Simulation summary

LDA predicts that La2YAlO6 [P4/mmm] has an electron effective mass of 0.69 mₑ.
PBEsol gives ZnAl2S4 [Fd-3m, no. 227] an electron effective mass of 0.42 mₑ.
HSE06@PBE predicts that GeSiO4 [C2, no. 5] (-1% [001] uniaxial strain) has a calculated band gap of 6.03 eV.
PBEsol predicts that BaCaTi2O6 [P4/mmm, no. 123] ((001) biaxial strain, ε = +3%) has an E_strain of 22.77 meV per atom and an average of the two in-plane principal stresses (tension taken as positive) of 9.847 GPa.
PBEsol gives PbSi2C3 [P3m1, no. 156] (pressurized to 6 GPa) (remark: without LO-TO splitting) a maximum zone-center phonon frequency (no LO-TO splitting) of 903 cm⁻¹.
optB88-vdW predicts that Pb8S3Se5 [Pm, no. 6] ((001) biaxial strain, ε = -0.8%) (remark: doubtful) has a hole effective mass m_h* harmonically averaged over directions of 0.123 mₑ.
PBEsol predicts that TiNbO4 [Cmmm] has a density of electronic states g(E) within roughly 0.2 eV on either side of the Fermi level of 0.568 states/eV per atom.
vdW-DF-C09 gives cubic BaTiO3 (+1% [110] uniaxial strain) a hole effective mass m_h* harmonically averaged over directions of 1.108 mₑ, an E_strain of 1.208 meV per atom and a σ (uniaxial, tension positive) of 3.067 GPa.
PET-OMat-S (machine-learned potential) gives NaFeAs [P4/nmm, no. 129] (+2% [001] uniaxial strain) a lowest Γ-point phonon frequency excluding acoustic modes (imaginary reported as negative) of 119.3 cm⁻¹.
Tersoff (force field) gives GeSi3 [P3m1, no. 156] (-1.6% [0001] uniaxial strain) a cell volume per atom of 20.4 Å3/atom.
PBEsol gives TaNbO5 [Pmc21, no. 26] a lowest Γ-point phonon frequency excluding acoustic modes (imaginary reported as negative) of 55.25 cm⁻¹, an average high-frequency dielectric constant of 4.240 and a zero-frequency electronic refractive index (directional average) of 2.059.
r²SCAN predicts that GaAl2As2Sb [P3m1, no. 156] (remark: without LO-TO splitting) has a maximum zone-center phonon frequency (no LO-TO splitting) of 376 cm⁻¹.
r²SCAN predicts that Lu4InNbO10 [Cc, no. 9] (remark: doubtful) has a hole effective mass m_h* harmonically averaged over directions of 7.684 mₑ.
Experiment gives YTaO4 (M' monoclinic, P2/c) a formation enthalpy of -2067 kJ/mol (powder, 298 K, oxide melt solution calorimetry with literature oxide enthalpies). r²SCAN gives YTaO4 [P-4m2, no. 115] an E_f of -3.36 eV/atom.
PBE predicts that ScIn2AlN4 [P-42m] (on the lattice of ScGa2AlN4) has an electron effective mass of 0.28 mₑ.
PBEsol gives WO3 [P4/nmm] (-0.75% biaxial strain in the (001) plane) (remark: doubtful) a hole effective mass m_h* harmonically averaged over directions of 1.634 mₑ.
LDA predicts that a two-dimensional crystal of ReMoS4 has a density of electronic states g(E) within roughly 0.2 eV on either side of the Fermi level of 0.476 states/eV per atom.
r2SCAN+rVV10 predicts that HfCl4 [P2/c] has a calculated band gap of 4.37 eV.
PBE predicts that SnSi2O6 [C222] (remark: doubtful) has a hole effective mass m_h* harmonically averaged over directions of 1.900 mₑ.
PBE+U predicts that Na2NiGe2O6 [Fdd2, no. 43] has a max. atomic spin moment m_s of 1.790 μ_B.
GFN1-xTB (tight binding) gives Ga5AlN6 [P31m, no. 157] a cell volume per atom of 12.8 Å3/atom.
PBEsol predicts that a two-dimensional crystal of Sb2SeTe2 has a lowest Γ-point phonon frequency excluding acoustic modes (imaginary reported as negative) of 50.61 cm⁻¹.
GFN1-xTB (tight binding) gives HfTi3O8 [C222] (+2.25% uniaxial strain along [100]) (remark: doubtful) an electron effective mass of 1.23 mₑ.
PET-OMAD-S (machine-learned potential) predicts that A15 Ti3Sb (-3% [110] uniaxial strain) has an E_strain of 4.191 meV per atom and a σ (uniaxial, tension positive) of -2.742 GPa.
In the lab, LaFeO3 (orthorhombic perovskite, Pnma) shows a saturation moment per atom of 0.0088 μB (single crystal, in a saturating field, weak ferromagnetic moment of canted antiferromagnet, bulk). PBEsol gives LaFeO3 [Imma, no. 74] a net spin moment of 0.59 μB/atom.
SevenNet-l3i5 (machine-learned potential) gives SnSi7 [Pmm2] a θ_D^el of 428.8 K.
PET-MAD-S 1.6 (machine-learned potential) gives BaSrF2I2 [R-3m, no. 166] a G_VRH of 5.71 GPa, a VRH Young's modulus of 15.27 GPa, an elastic stiffness constant C11 of 41.62 GPa, an elastic stiffness constant C12 of 16.14 GPa, an elastic stiffness constant C13 of 5.90 GPa and an elastic stiffness constant C33 of 17.95 GPa.
PBE+rVV10L predicts that RuNi2Ga [Fm-3m, no. 225] has a net spin moment of 0.30 μB/atom.
GLLB-SC gives GaSc5N6 [Amm2, no. 38] ((001) biaxial strain, ε = -0.5%) a calculated minimum direct energy gap of 2.687 eV.
SCAN gives YScN2 [P4/mmm, no. 123] a lowest Γ-point phonon frequency excluding acoustic modes (imaginary reported as negative) of -142.9 cm⁻¹.
LDA predicts that VReS2Te2 [P-6m2, no. 187] has a density of electronic states g(E) within roughly 0.2 eV on either side of the Fermi level of 0.536 states/eV per atom.
r²SCAN predicts that HfTa2TiSi4 [R3m, no. 160] has an E_f of -0.29 eV/atom.